r2SCAN gives euclase (BeAlSiO₄(OH)) a volume of 8.7 Å³/atom. When it is measured, the volume is 8.67 Å³/atom (diffraction).
r²SCAN+rVV10 predicts that AcPaS4 (P4/mmm) has a rms displacement at 298 K (Ac, c) of 0.086 Å, a rms displacement at 298 K (Ac, perpendicular to c) of 0.093 Å, a rms displacement at 298 K (Pa, c) of 0.087 Å, a rms displacement at 298 K (Pa, perpendicular to c) of 0.079 Å, a rms displacement at 298 K (S, c) of 0.094 Å and a rms displacement at 298 K (S, perpendicular to c) of 0.099 Å.